Relaxed structures from a DFT study of interstitial Mn in MoSe2 (P63/mmc)

They can include metastable forms and reference structures, such as a clean host or a free molecule. Learned potentials proposed many of the starting structures, and made any amorphous part.

A periodic cell (MnMo18Se36, charge +3), relaxed in r2SCAN+rVV10 with forces of up to 0.13 eV/Å left:
55
Lattice="9.916 0 0 4.958 8.5875 0 0 0 13.0926" pbc="T T T"
Mn 3.302 1.914 0.504
Se 1.619 0.935 1.649
Se 8.266 0.966 1.636
Se 6.626 3.826 1.617
Se 9.91 3.825 1.619
Se 4.97 6.676 1.635
Se 8.267 6.672 1.62
Se 11.562 6.678 1.63
Se 4.989 0.938 1.662
Se 3.306 3.859 1.662
Mo 3.297 1.903 3.342
Mo 6.612 1.935 3.285
Mo 9.911 1.933 3.288
Mo 4.986 4.757 3.285
Mo 8.261 4.769 3.277
Mo 11.534 4.763 3.291
Mo 6.631 7.614 3.29
Mo 9.893 7.609 3.292
Mo 13.216 7.628 3.277
Se 8.263 0.953 4.942
Se 4.958 6.679 4.944
Se 11.568 6.68 4.947
Se 1.642 0.948 4.965
Se 4.969 0.951 4.962
Se 3.307 3.831 4.958
Se 6.621 3.822 4.961
Se 9.91 3.82 4.963
Se 8.262 6.673 4.966
Se 3.306 1.907 8.145
Se 6.625 1.911 8.139
Se 9.901 1.909 8.14
Se 4.968 4.78 8.139
Se 11.558 4.779 8.139
Se 6.604 7.618 8.14
Se 9.92 7.615 8.139
Se 8.264 4.771 8.168
Se 13.218 7.629 8.152
Mo 1.62 0.936 9.781
Mo 5.001 0.933 9.779
Mo 8.266 0.955 9.812
Mo 6.603 3.815 9.818
Mo 9.931 3.813 9.816
Mo 3.308 3.863 9.78
Mo 4.96 6.681 9.813
Mo 8.266 6.695 9.815
Mo 11.574 6.681 9.816
Se 3.309 1.908 11.326
Se 6.612 1.898 11.462
Se 9.911 1.897 11.461
Se 4.95 4.776 11.467
Se 8.264 4.771 11.462
Se 11.571 4.773 11.471
Se 6.599 7.632 11.462
Se 9.921 7.63 11.469
Se 13.219 7.63 11.472

A periodic cell (MnMo18Se36, charge +3, atomic moments summing to 3.8 μB), relaxed in r2SCAN+rVV10 with forces of up to 0.15 eV/Å left:
55
Lattice="9.916 0 0 4.958 8.5875 0 0 0 13.0926" pbc="T T T"
Se 1.667 0.967 1.704
Se 4.96 0.961 1.69
Se 8.251 0.969 1.704
Se 3.308 3.822 1.69
Se 6.614 3.822 1.685
Se 9.919 3.832 1.693
Se 4.961 6.662 1.706
Se 8.273 6.681 1.693
Se 11.565 6.681 1.694
Mo 3.315 1.917 3.348
Mo 6.594 1.917 3.349
Mo 9.911 1.922 3.356
Mo 4.955 4.753 3.35
Mo 8.255 4.769 3.354
Mo 11.57 4.77 3.355
Mo 6.617 7.627 3.357
Mo 9.913 7.639 3.354
Mo 13.208 7.628 3.358
Se 1.66 0.964 4.996
Se 4.961 0.968 5.006
Se 8.261 0.965 4.998
Se 3.312 3.82 5.007
Se 6.61 3.82 5.008
Se 9.918 3.826 5.005
Se 4.961 6.678 4.998
Se 8.268 6.685 5.005
Se 11.57 6.686 5.007
Se 3.303 1.901 8.079
Se 6.606 1.902 8.081
Se 9.913 1.909 8.088
Se 4.955 4.761 8.081
Se 8.263 4.767 8.078
Se 11.562 4.768 8.079
Se 6.613 7.623 8.088
Se 9.913 7.62 8.08
Se 13.213 7.623 8.09
Mo 4.96 0.948 9.732
Mo 1.666 0.96 9.729
Mo 8.257 0.961 9.729
Mo 3.304 3.817 9.731
Mo 6.618 3.818 9.732
Mo 9.919 3.835 9.736
Mo 4.962 6.666 9.729
Mo 8.28 6.67 9.737
Mo 11.559 6.671 9.738
Se 3.308 1.906 11.392
Se 6.601 1.907 11.393
Se 9.913 1.925 11.38
Se 4.955 4.756 11.393
Se 8.259 4.765 11.402
Se 11.566 4.766 11.397
Se 6.622 7.619 11.383
Se 9.913 7.627 11.396
Se 13.206 7.621 11.382
Mn -0.001 0 13.09

A periodic cell (MnMo18Se36, charge +1, atomic moments summing to 3.8 μB), relaxed in r2SCAN+rVV10:
55
Lattice="9.916 0 0 4.958 8.5875 0 0 0 13.0926" pbc="T T T"
Se 4.958 0.962 1.643
Se 3.309 3.819 1.642
Se 6.609 3.82 1.643
Se 9.919 3.832 1.637
Se 8.274 6.68 1.638
Se 11.568 6.683 1.637
Se 1.659 0.964 1.677
Se 8.249 0.986 1.663
Se 4.975 6.657 1.665
Mo 3.317 1.917 3.305
Mo 6.585 1.917 3.312
Mo 9.903 1.945 3.323
Mo 4.952 4.751 3.311
Mo 8.266 4.774 3.303
Mo 11.57 4.772 3.3
Mo 6.633 7.61 3.323
Mo 9.916 7.637 3.3
Mo 13.209 7.629 3.304
Se 1.652 0.959 4.959
Se 4.954 0.959 4.969
Se 8.256 0.959 4.962
Se 3.304 3.816 4.967
Se 6.612 3.822 4.969
Se 9.92 3.837 4.97
Se 4.955 6.676 4.96
Se 8.28 6.679 4.971
Se 11.572 6.685 4.959
Se 3.301 1.902 8.127
Se 6.594 1.909 8.114
Se 9.918 1.911 8.126
Se 4.954 4.751 8.116
Se 8.262 4.766 8.117
Se 11.569 4.771 8.119
Se 6.618 7.628 8.124
Se 9.92 7.628 8.117
Se 13.222 7.628 8.127
Mo 1.664 0.958 9.781
Mo 4.957 0.95 9.786
Mo 8.241 0.978 9.763
Mo 3.304 3.816 9.786
Mo 6.607 3.813 9.783
Mo 9.921 3.836 9.776
Mo 4.971 6.642 9.763
Mo 8.288 6.67 9.774
Mo 11.557 6.67 9.781
Se 3.306 1.905 11.449
Se 6.599 1.908 11.448
Se 9.899 1.93 11.421
Se 4.955 4.756 11.449
Se 8.265 4.768 11.443
Se 11.564 4.768 11.444
Se 6.625 7.602 11.423
Se 9.916 7.626 11.443
Se 13.215 7.624 11.409
Mn 4.957 8.586 13.09

A periodic cell (MnMo18Se36, charge -1, atomic moments summing to 2 μB), relaxed in r2SCAN+rVV10 with forces of up to 0.20 eV/Å left:
55
Lattice="9.916 0 0 4.958 8.5875 0 0 0 13.0926" pbc="T T T"
Mn 3.289 1.903 0.585
Se 1.502 0.871 1.592
Se 5.096 0.894 1.593
Se 3.321 3.97 1.595
Se 8.262 0.961 1.679
Se 6.621 3.822 1.666
Se 9.907 3.823 1.658
Se 4.961 6.676 1.677
Se 8.263 6.669 1.659
Se 11.569 6.681 1.672
Mo 3.306 1.907 3.272
Mo 6.632 1.932 3.344
Mo 9.887 1.932 3.342
Mo 4.988 4.776 3.341
Mo 8.264 4.769 3.323
Mo 11.54 4.774 3.331
Mo 6.616 7.597 3.341
Mo 9.903 7.606 3.332
Mo 13.217 7.629 3.326
Se 1.678 0.969 4.948
Se 3.303 3.794 4.95
Se 4.936 0.964 4.95
Se 8.265 0.952 5
Se 6.624 3.824 4.999
Se 9.912 3.824 4.994
Se 4.959 6.681 4.997
Se 8.267 6.674 4.992
Se 11.564 6.678 4.986
Se 3.306 1.908 8.128
Se 6.62 1.914 8.11
Se 9.903 1.911 8.109
Se 4.97 4.774 8.112
Se 8.266 4.771 8.135
Se 11.557 4.777 8.112
Se 6.607 7.621 8.11
Se 9.918 7.619 8.11
Se 13.22 7.632 8.13
Mo 1.621 0.937 9.755
Mo 4.994 0.93 9.757
Mo 8.264 0.963 9.782
Mo 6.612 3.815 9.782
Mo 9.927 3.81 9.784
Mo 3.306 3.859 9.758
Mo 4.966 6.677 9.781
Mo 8.265 6.693 9.784
Mo 11.564 6.678 9.778
Se 3.302 1.903 11.362
Se 6.605 1.904 11.441
Se 9.92 1.899 11.443
Se 4.955 4.769 11.439
Se 8.266 4.771 11.444
Se 11.572 4.773 11.441
Se 6.606 7.639 11.441
Se 9.92 7.633 11.442
Se 13.22 7.631 11.442

A periodic cell (MnMo18Se36, charge -1, atomic moments summing to 3.8 μB), relaxed in r2SCAN+rVV10 with forces of up to 0.10 eV/Å left:
55
Lattice="9.916 0 0 4.958 8.5875 0 0 0 13.0926" pbc="T T T"
Se 4.956 0.967 1.643
Se 3.315 3.813 1.649
Se 9.915 3.831 1.631
Se 8.275 6.677 1.638
Se 11.561 6.679 1.641
Se 1.658 0.96 1.656
Se 8.25 0.977 1.662
Se 6.601 3.817 1.651
Se 4.968 6.668 1.663
Mo 3.329 1.919 3.33
Mo 6.586 1.917 3.327
Mo 9.908 1.949 3.319
Mo 4.952 4.758 3.329
Mo 8.267 4.769 3.305
Mo 11.568 4.76 3.303
Mo 6.642 7.617 3.323
Mo 9.911 7.648 3.307
Mo 13.196 7.628 3.315
Se 1.65 0.961 4.968
Se 4.96 0.958 4.986
Se 8.265 0.962 4.97
Se 3.309 3.821 4.983
Se 6.611 3.822 4.98
Se 9.918 3.835 4.972
Se 4.961 6.689 4.967
Se 8.28 6.673 4.977
Se 11.561 6.677 4.966
Se 3.313 1.911 8.12
Se 6.593 1.915 8.109
Se 9.912 1.899 8.119
Se 4.956 4.752 8.114
Se 8.262 4.766 8.107
Se 11.564 4.766 8.103
Se 6.608 7.626 8.116
Se 9.913 7.63 8.1
Se 13.224 7.627 8.118
Mo 4.962 0.94 9.779
Mo 1.677 0.959 9.771
Mo 8.232 0.971 9.763
Mo 3.305 3.827 9.783
Mo 6.606 3.819 9.781
Mo 9.922 3.83 9.757
Mo 4.966 6.638 9.767
Mo 8.288 6.671 9.759
Mo 11.545 6.668 9.756
Se 3.312 1.908 11.444
Se 6.598 1.911 11.448
Se 9.906 1.919 11.423
Se 8.272 4.77 11.435
Se 11.558 4.775 11.437
Se 6.623 7.612 11.424
Se 9.917 7.62 11.443
Se 13.216 7.627 11.43
Se 4.958 4.757 11.455
Mn 9.914 -0.001 13.09

A periodic cell (MnMo18Se36, charge -3), relaxed in r2SCAN+rVV10 with forces of up to 0.12 eV/Å left:
55
Lattice="9.916 0 0 4.958 8.5875 0 0 0 13.0926" pbc="T T T"
Mn 3.285 1.896 0.576
Se 1.562 0.91 1.534
Se 5.032 0.936 1.546
Se 3.323 3.886 1.544
Se 6.615 3.819 1.636
Se 9.927 3.816 1.642
Se 8.268 6.689 1.644
Se 8.261 0.98 1.671
Se 4.973 6.671 1.667
Se 11.567 6.678 1.668
Mo 3.295 1.9 3.269
Mo 6.606 1.941 3.33
Mo 9.902 1.933 3.334
Mo 4.982 4.753 3.325
Mo 8.263 4.769 3.304
Mo 11.549 4.761 3.325
Mo 6.623 7.607 3.333
Mo 9.897 7.614 3.327
Mo 13.218 7.63 3.302
Se 1.677 0.968 4.945
Se 4.929 0.968 4.942
Se 3.306 3.786 4.941
Se 8.256 0.947 4.974
Se 6.628 3.829 4.985
Se 9.909 3.826 4.979
Se 4.95 6.679 4.973
Se 8.266 6.671 4.977
Se 11.581 6.686 4.971
Se 3.305 1.908 8.136
Se 6.623 1.919 8.124
Se 9.899 1.914 8.122
Se 4.977 4.773 8.128
Se 11.552 4.774 8.127
Se 6.607 7.616 8.118
Se 9.915 7.614 8.122
Se 13.221 7.633 8.144
Se 8.267 4.77 8.152
Mo 1.632 0.941 9.761
Mo 4.982 0.938 9.764
Mo 8.264 0.967 9.797
Mo 3.308 3.845 9.768
Mo 6.618 3.818 9.803
Mo 9.928 3.809 9.804
Mo 4.972 6.679 9.796
Mo 8.264 6.694 9.799
Mo 11.562 6.678 9.79
Se 3.297 1.903 11.479
Se 6.586 1.9 11.456
Se 9.937 1.891 11.46
Se 4.945 4.76 11.454
Se 8.27 4.774 11.463
Se 11.583 4.763 11.456
Se 9.915 7.647 11.455
Se 13.219 7.633 11.454
Se 6.611 7.657 11.459

A periodic cell (MnMo18Se36, charge -2, atomic moments summing to 1.1 μB), relaxed in r2SCAN+rVV10:
55
Lattice="9.916 0 0 4.958 8.5875 0 0 0 13.0926" pbc="T T T"
Mn 3.298 1.898 0.558
Se 1.492 0.867 1.602
Se 5.103 0.892 1.599
Se 6.622 3.831 1.645
Se 9.904 3.822 1.649
Se 3.321 3.963 1.602
Se 8.252 0.967 1.69
Se 4.965 6.67 1.675
Se 8.27 6.67 1.657
Se 11.569 6.678 1.665
Mo 3.313 1.906 3.276
Mo 9.882 1.942 3.341
Mo 6.619 1.964 3.346
Mo 5.012 4.773 3.346
Mo 8.26 4.766 3.322
Mo 11.522 4.773 3.328
Mo 6.621 7.59 3.339
Mo 9.911 7.595 3.336
Mo 13.216 7.615 3.324
Se 1.673 0.968 4.947
Se 3.303 3.802 4.947
Se 4.942 0.959 4.955
Se 8.256 0.953 4.99
Se 6.629 3.834 5.02
Se 9.907 3.823 4.999
Se 4.962 6.681 4.999
Se 8.268 6.671 4.994
Se 11.565 6.675 4.988
Se 3.304 1.907 8.128
Se 6.629 1.916 8.114
Se 9.906 1.912 8.108
Se 4.967 4.774 8.116
Se 8.271 4.777 8.141
Se 11.547 4.784 8.098
Se 6.604 7.613 8.1
Se 9.921 7.615 8.114
Se 13.219 7.633 8.128
Mo 1.609 0.917 9.753
Mo 5.01 0.927 9.755
Mo 8.279 0.956 9.785
Mo 6.623 3.824 9.785
Mo 9.936 3.816 9.787
Mo 3.275 3.879 9.75
Mo 4.959 6.682 9.782
Mo 8.26 6.699 9.787
Mo 11.57 6.67 9.782
Se 3.302 1.904 11.334
Se 6.613 1.903 11.441
Se 9.923 1.898 11.445
Se 4.945 4.765 11.432
Se 8.269 4.775 11.446
Se 9.925 7.633 11.444
Se 13.219 7.631 11.449
Se 11.568 4.772 11.457
Se 6.599 7.634 11.454

A periodic cell (MnMo18Se36, atomic moments summing to 2.8 μB), relaxed in r2SCAN+rVV10 with forces of up to 0.15 eV/Å left:
55
Lattice="9.916 0 0 4.958 8.5875 0 0 0 13.0926" pbc="T T T"
Mn 3.211 1.955 0.56
Se 1.484 0.84 1.616
Se 5.054 0.918 1.633
Se 3.337 4.004 1.614
Se 8.258 0.955 1.681
Se 6.625 3.827 1.674
Se 9.91 3.819 1.662
Se 4.966 6.672 1.687
Se 8.267 6.669 1.667
Se 11.568 6.686 1.678
Mo 3.318 1.897 3.271
Mo 6.626 1.931 3.343
Mo 9.885 1.926 3.342
Mo 8.271 4.768 3.33
Mo 11.542 4.772 3.331
Mo 9.903 7.614 3.338
Mo 13.221 7.625 3.334
Mo 4.995 4.78 3.356
Mo 6.618 7.59 3.352
Se 1.681 0.97 4.952
Se 4.946 0.962 4.959
Se 8.264 0.951 4.999
Se 3.306 3.786 4.953
Se 6.633 3.82 5.007
Se 9.918 3.819 4.996
Se 4.96 6.681 5.013
Se 8.278 6.67 5.002
Se 11.566 6.674 4.989
Se 3.307 1.906 8.116
Se 6.628 1.914 8.104
Se 9.904 1.912 8.108
Se 4.967 4.776 8.105
Se 8.265 4.772 8.131
Se 11.559 4.776 8.108
Se 6.606 7.621 8.105
Se 9.92 7.615 8.103
Se 13.221 7.632 8.128
Mo 1.624 0.936 9.749
Mo 5 0.931 9.745
Mo 8.267 0.962 9.779
Mo 6.608 3.817 9.777
Mo 9.925 3.814 9.778
Mo 3.311 3.854 9.751
Mo 4.966 6.677 9.777
Mo 8.265 6.692 9.777
Mo 11.566 6.676 9.776
Se 3.324 1.891 11.321
Se 6.608 1.903 11.431
Se 9.918 1.902 11.435
Se 4.953 4.769 11.434
Se 8.262 4.772 11.436
Se 11.572 4.77 11.434
Se 6.606 7.638 11.434
Se 9.922 7.63 11.434
Se 13.219 7.63 11.436

A periodic cell (MnMo18Se36, atomic moments summing to 4.7 μB), relaxed in r2SCAN+rVV10:
55
Lattice="9.916 0 0 4.958 8.5875 0 0 0 13.0926" pbc="T T T"
Se 4.96 0.964 1.646
Se 9.916 3.831 1.641
Se 8.272 6.678 1.644
Se 11.563 6.681 1.648
Se 1.662 0.973 1.672
Se 8.255 0.98 1.667
Se 3.316 3.815 1.653
Se 6.602 3.815 1.655
Se 4.964 6.657 1.659
Mo 3.326 1.915 3.325
Mo 6.589 1.913 3.33
Mo 9.908 1.947 3.329
Mo 4.953 4.758 3.332
Mo 8.264 4.771 3.308
Mo 11.569 4.763 3.307
Mo 6.623 7.619 3.318
Mo 9.909 7.647 3.308
Mo 13.213 7.629 3.314
Se 1.652 0.959 4.969
Se 4.959 0.956 4.987
Se 8.265 0.958 4.974
Se 3.307 3.818 4.982
Se 6.611 3.82 4.981
Se 9.918 3.838 4.977
Se 4.96 6.684 4.972
Se 8.273 6.679 4.972
Se 11.566 6.681 4.965
Se 3.307 1.907 8.121
Se 6.6 1.908 8.114
Se 9.913 1.904 8.114
Se 4.956 4.749 8.109
Se 8.263 4.767 8.105
Se 11.566 4.77 8.104
Se 6.609 7.63 8.112
Se 9.914 7.632 8.1
Se 13.222 7.629 8.116
Mo 4.964 0.941 9.778
Mo 1.661 0.958 9.772
Mo 8.25 0.968 9.768
Mo 3.304 3.825 9.779
Mo 6.609 3.817 9.778
Mo 9.92 3.829 9.754
Mo 4.965 6.64 9.757
Mo 8.285 6.674 9.756
Mo 11.547 6.673 9.761
Se 3.31 1.906 11.438
Se 6.602 1.909 11.442
Se 9.91 1.931 11.427
Se 4.957 4.756 11.445
Se 8.271 4.772 11.431
Se 11.558 4.772 11.433
Se 6.619 7.607 11.419
Se 9.913 7.623 11.44
Se 13.212 7.615 11.414
Mn 0 0 13.09

A periodic cell (MnMo18Se36, charge +2, atomic moments summing to 4.6 μB), relaxed in r2SCAN+rVV10 with forces of up to 0.17 eV/Å left:
55
Lattice="9.916 0 0 4.958 8.5875 0 0 0 13.0926" pbc="T T T"
Mn 3.303 1.91 0.447
Se 1.542 0.892 1.719
Se 5.072 0.892 1.715
Se 8.264 0.96 1.705
Se 6.623 3.825 1.694
Se 9.907 3.824 1.69
Se 3.308 3.95 1.715
Se 4.963 6.678 1.703
Se 8.264 6.67 1.69
Se 11.566 6.68 1.695
Mo 3.302 1.905 3.331
Mo 6.628 1.928 3.368
Mo 9.893 1.927 3.369
Mo 4.985 4.776 3.368
Mo 8.263 4.77 3.35
Mo 11.537 4.779 3.365
Mo 6.615 7.603 3.369
Mo 9.908 7.602 3.365
Mo 13.216 7.628 3.36
Se 1.663 0.96 4.998
Se 4.949 0.958 4.995
Se 8.262 0.953 5.025
Se 3.305 3.809 4.994
Se 6.624 3.824 5.028
Se 9.909 3.823 5.029
Se 4.957 6.678 5.025
Se 8.265 6.671 5.029
Se 11.567 6.678 5.026
Se 3.306 1.908 8.08
Se 6.631 1.914 8.078
Se 9.894 1.911 8.078
Se 4.975 4.784 8.078
Se 8.264 4.771 8.112
Se 11.552 4.785 8.077
Se 6.603 7.611 8.078
Se 9.921 7.611 8.077
Se 13.219 7.63 8.109
Mo 1.608 0.928 9.706
Mo 5.011 0.927 9.707
Mo 3.308 3.876 9.707
Mo 8.265 0.962 9.756
Mo 6.607 3.815 9.753
Mo 9.929 3.813 9.753
Mo 4.965 6.677 9.756
Mo 8.266 6.693 9.753
Mo 11.564 6.677 9.756
Se 3.305 1.906 11.204
Se 6.609 1.901 11.406
Se 9.917 1.899 11.405
Se 4.952 4.77 11.407
Se 8.264 4.77 11.408
Se 11.571 4.771 11.41
Se 6.604 7.636 11.406
Se 9.919 7.633 11.41
Se 13.218 7.63 11.414

A periodic cell (MnMo18Se36, charge +2, atomic moments summing to 4.8 μB), relaxed in r2SCAN+rVV10 with forces of up to 0.12 eV/Å left:
55
Lattice="9.916 0 0 4.958 8.5875 0 0 0 13.0926" pbc="T T T"
Se 1.651 0.914 1.512
Se 4.954 0.91 1.515
Se 8.266 0.913 1.511
Se 3.296 3.782 1.515
Se 6.616 3.783 1.515
Se 9.913 3.78 1.505
Se 4.957 6.646 1.512
Se 8.264 6.642 1.507
Se 11.563 6.643 1.506
Mo 3.29 1.861 3.164
Mo 6.617 1.859 3.16
Mo 9.911 1.87 3.171
Mo 4.953 4.743 3.16
Mo 8.277 4.74 3.167
Mo 11.544 4.74 3.166
Mo 6.61 7.589 3.173
Mo 9.91 7.573 3.168
Mo 13.213 7.59 3.171
Se 1.647 0.912 4.83
Se 4.964 0.89 4.809
Se 8.268 0.913 4.829
Se 3.276 3.8 4.802
Se 6.634 3.789 4.803
Se 9.915 3.78 4.83
Se 4.957 6.647 4.83
Se 8.264 6.639 4.832
Se 11.566 6.641 4.834
Mn 4.93 2.837 6.482
Se 9.915 1.88 8.14
Se 8.269 4.747 8.141
Se 11.563 4.748 8.14
Se 6.609 7.608 8.139
Se 9.916 7.6 8.141
Se 13.221 7.608 8.134
Se 3.281 1.865 8.169
Se 6.633 1.867 8.161
Se 4.959 4.774 8.162
Mo 1.637 0.92 9.803
Mo 4.964 0.918 9.809
Mo 8.284 0.922 9.802
Mo 3.299 3.802 9.808
Mo 6.625 3.799 9.807
Mo 9.92 3.79 9.799
Mo 4.962 6.678 9.802
Mo 8.263 6.659 9.799
Mo 11.577 6.659 9.798
Se 3.3 1.879 11.454
Se 6.618 1.879 11.456
Se 9.915 1.879 11.464
Se 8.265 4.746 11.459
Se 11.567 4.747 11.459
Se 4.959 4.752 11.455
Se 6.608 7.607 11.464
Se 9.918 7.602 11.459
Se 13.224 7.609 11.463

A periodic cell (MnMo18Se36, charge +1, atomic moments summing to 3.7 μB), relaxed in r2SCAN+rVV10 with forces of up to 0.15 eV/Å left:
55
Lattice="9.916 0 0 4.958 8.5875 0 0 0 13.0926" pbc="T T T"
Se 1.635 0.963 1.504
Se 8.226 0.971 1.548
Se 3.289 3.831 1.504
Se 6.594 3.81 1.544
Se 9.917 3.831 1.504
Se 4.938 6.687 1.514
Se 8.246 6.689 1.499
Se 11.564 6.678 1.5
Se 4.971 0.977 1.554
Mo 3.261 1.936 3.16
Mo 6.601 1.927 3.235
Mo 9.915 1.935 3.167
Mo 4.916 4.78 3.167
Mo 8.277 4.787 3.161
Mo 11.559 4.779 3.175
Mo 6.593 7.639 3.171
Mo 9.908 7.598 3.154
Mo 13.191 7.615 3.167
Se 8.365 0.917 4.849
Se 1.635 0.967 4.826
Se 3.284 3.83 4.842
Se 9.92 3.837 4.831
Se 6.62 3.965 4.842
Se 4.943 6.69 4.83
Se 8.253 6.686 4.824
Se 11.556 6.675 4.842
Se 4.754 0.846 4.88
Mn 6.509 1.891 6
Se 3.288 1.887 8.191
Se 9.897 1.887 8.192
Se 4.942 4.757 8.19
Se 8.239 4.755 8.192
Se 11.548 4.754 8.189
Se 6.589 7.614 8.187
Se 9.893 7.62 8.19
Se 13.207 7.616 8.189
Se 6.609 1.898 8.345
Mo 1.638 0.946 9.843
Mo 3.298 3.799 9.846
Mo 9.894 3.8 9.847
Mo 4.936 6.662 9.846
Mo 8.252 6.663 9.844
Mo 11.553 6.675 9.846
Mo 4.91 0.921 9.877
Mo 8.292 0.916 9.882
Mo 6.596 3.852 9.884
Se 3.275 1.895 11.515
Se 6.595 1.892 11.511
Se 9.916 1.897 11.52
Se 4.926 4.765 11.52
Se 8.259 4.767 11.52
Se 11.552 4.755 11.491
Se 6.591 7.616 11.493
Se 9.893 7.604 11.515
Se 13.206 7.599 11.52

A periodic cell (MnMo18Se36, charge +1, atomic moments summing to 3.7 μB), relaxed in r2SCAN+rVV10 with forces of up to 0.22 eV/Å left:
55
Lattice="9.916 0 0 4.958 8.5875 0 0 0 13.0926" pbc="T T T"
Se 1.655 0.947 1.587
Se 4.986 0.949 1.587
Se 8.278 0.959 1.614
Se 3.318 3.821 1.597
Se 6.637 3.819 1.59
Se 9.914 3.817 1.587
Se 4.977 6.696 1.592
Se 8.28 6.685 1.612
Se 11.581 6.701 1.587
Mo 3.317 1.863 3.225
Mo 5.002 4.792 3.231
Mo 11.538 4.796 3.226
Mo 6.616 1.914 3.259
Mo 9.935 1.913 3.259
Mo 8.274 4.768 3.262
Mo 6.619 7.638 3.263
Mo 9.934 7.639 3.26
Mo 13.233 7.627 3.26
Se 3.304 3.813 4.767
Se 1.673 0.957 4.915
Se 4.972 0.956 4.917
Se 8.28 0.96 4.916
Se 6.625 3.826 4.914
Se 9.931 3.826 4.914
Se 4.977 6.682 4.916
Se 8.282 6.686 4.919
Se 11.58 6.685 4.917
Mn 3.434 3.881 7.115
Se 5.207 4.923 8.217
Se 3.339 1.804 8.266
Se 6.674 1.94 8.266
Se 9.953 1.933 8.277
Se 8.32 4.805 8.283
Se 11.496 4.857 8.256
Se 6.663 7.673 8.283
Se 9.97 7.67 8.278
Se 13.274 7.684 8.264
Mo 1.679 0.984 9.946
Mo 5.042 0.991 9.941
Mo 8.313 0.991 9.932
Mo 3.351 3.845 9.868
Mo 6.694 3.834 9.946
Mo 9.955 3.835 9.942
Mo 8.321 6.72 9.937
Mo 11.637 6.743 9.938
Mo 5.007 6.757 9.947
Se 4.981 4.792 11.549
Se 6.668 1.94 11.604
Se 9.956 1.938 11.605
Se 3.362 1.963 11.561
Se 8.319 4.807 11.604
Se 11.645 4.8 11.558
Se 6.665 7.668 11.607
Se 9.977 7.671 11.594
Se 13.268 7.677 11.602

A periodic cell (MnMo18Se36, charge +1, atomic moments summing to 3.8 μB), relaxed in r2SCAN+rVV10 with forces of up to 0.25 eV/Å left:
55
Lattice="9.916 0 0 4.958 8.5875 0 0 0 13.0926" pbc="T T T"
Se 8.274 0.948 1.597
Se 1.667 0.962 1.598
Se 4.963 0.957 1.599
Se 3.319 3.819 1.588
Se 6.618 3.822 1.597
Se 9.932 3.823 1.603
Se 4.974 6.683 1.59
Se 8.273 6.706 1.585
Se 11.583 6.681 1.59
Mo 6.604 1.897 3.247
Mo 8.265 4.816 3.231
Mo 11.606 4.781 3.248
Mo 13.231 7.61 3.248
Mo 3.311 1.917 3.262
Mo 9.933 1.891 3.251
Mo 4.947 4.779 3.251
Mo 6.621 7.643 3.258
Mo 9.926 7.636 3.259
Se 8.262 0.916 4.891
Se 1.668 0.96 4.927
Se 4.967 0.959 4.922
Se 3.319 3.825 4.922
Se 6.607 3.845 4.885
Se 9.941 3.852 4.883
Se 4.972 6.682 4.92
Se 8.274 6.697 4.92
Se 11.589 6.678 4.915
Mn 8.347 2.854 6.565
Se 3.316 1.883 8.221
Se 4.966 4.748 8.222
Se 11.583 4.748 8.216
Se 6.626 7.612 8.223
Se 9.923 7.619 8.229
Se 13.229 7.595 8.219
Se 6.613 1.871 8.261
Se 9.932 1.858 8.251
Se 8.27 4.794 8.261
Mo 1.692 0.924 9.889
Mo 4.954 0.934 9.891
Mo 8.273 0.884 9.912
Mo 3.317 3.792 9.88
Mo 6.617 3.812 9.899
Mo 9.947 3.819 9.895
Mo 4.97 6.66 9.884
Mo 8.279 6.686 9.897
Mo 11.585 6.654 9.884
Se 6.621 1.885 11.546
Se 9.931 1.883 11.539
Se 4.964 4.75 11.543
Se 11.588 4.747 11.546
Se 8.28 4.759 11.547
Se 9.93 7.617 11.55
Se 3.315 1.887 11.552
Se 6.62 7.612 11.554
Se 13.232 7.587 11.56

A periodic cell (MnMo18Se36, atomic moments summing to 4.7 μB), relaxed in r2SCAN+rVV10 with forces of up to 0.30 eV/Å left:
55
Lattice="9.916 0 0 4.958 8.5875 0 0 0 13.0926" pbc="T T T"
Se 1.672 0.943 1.614
Se 8.305 0.951 1.633
Se 3.314 3.798 1.621
Se 6.631 3.805 1.613
Se 9.94 3.794 1.623
Se 11.598 6.636 1.647
Se 4.978 6.661 1.619
Se 8.276 6.664 1.617
Se 4.961 0.962 1.656
Mo 3.299 1.903 3.298
Mo 6.646 1.912 3.294
Mo 9.956 1.891 3.302
Mo 4.972 4.743 3.275
Mo 8.28 4.748 3.277
Mo 11.585 4.73 3.302
Mo 6.625 7.627 3.278
Mo 9.916 7.605 3.294
Mo 13.252 7.626 3.291
Se 4.98 0.944 4.941
Se 6.633 3.811 4.939
Se 4.982 6.657 4.936
Se 8.275 6.66 4.94
Se 11.594 6.662 4.942
Se 1.678 0.935 4.956
Se 8.291 0.944 4.951
Se 3.324 3.801 4.951
Se 9.936 3.802 4.952
Se 3.306 1.889 8.085
Se 6.604 1.891 8.083
Se 9.924 1.897 8.082
Se 8.26 4.745 8.053
Se 11.571 4.745 8.081
Se 4.945 4.751 8.058
Se 6.598 7.624 8.053
Se 9.903 7.613 8.076
Se 13.211 7.614 8.078
Mo 1.658 0.93 9.74
Mo 4.949 0.941 9.745
Mo 8.284 0.947 9.727
Mo 3.308 3.799 9.742
Mo 6.609 3.833 9.711
Mo 9.916 3.811 9.739
Mo 8.225 6.645 9.698
Mo 11.56 6.641 9.73
Mo 4.974 6.65 9.712
Se 3.301 1.89 11.409
Se 6.628 1.946 11.385
Se 9.925 1.894 11.396
Se 11.571 4.745 11.405
Se 4.959 4.757 11.393
Se 8.252 4.764 11.389
Se 6.607 7.605 11.391
Se 9.86 7.575 11.406
Se 13.245 7.596 11.367
Mn 11.5 8.552 12.982
